monoclinic CmBO₃ [P2₁]
functional: r²SCAN
largest local moment: 6.42 Bohr magnetons
spontaneous magnetization: 0.00 T
energy change from FM to the most stable non-FM ordering: -4 meV per magnetic atom

orthorhombic Sc₂Rh₃Ir₃B (scandium rhodium iridium boride) [Fmm2], no spin
functional: r²SCAN
compression modulus: 241 GPa

orthorhombic KCo₂Se₂ (potassium cobalt selenide) [Pnma]
functional: r2SCAN+rVV10
largest local moment: 2.12 Bohr magnetons
spontaneous magnetization: 0.03 T
modulus of the electron spin polarization P(E_F): 2 %
energy change from FM to the most stable non-FM ordering: -37 meV per magnetic atom
experimental value: KCo2Se2 (I4/mmm): ordered moment 0.6 μB (for Co, give or take 0.1, at 3.5 K, by neutron diffraction, on a powder)

orthorhombic Ce₄Ni₂C₄N [Pmmm]
functional: r²SCAN
ρ: 7.64 g/cc
energy relative to competing phases: 30 meV per atom
cohesive energy E_c: 6.06 eV/atom
Fermi-level density of states: 1.02 per eV per atom

tetragonal ZrCuSiP [P4/nmm]
functional: GGA-PBE
ΔH_f: -0.74 eV/atom

rhombohedral SrMg₂Mo₃O₁₂ (strontium magnesium molybdenum oxide) [R-3c]
functional: r2SCAN+U
magnetization M: 0.00 μB/atom

AuCu3-type PrSn₃
functional: GGA-PBE
remark: 4f moments left out
magnetization M: 0.00 μB/atom

Rh2Sb [Pnma]
functional: r²SCAN
magnetization M: 0.00 μB/atom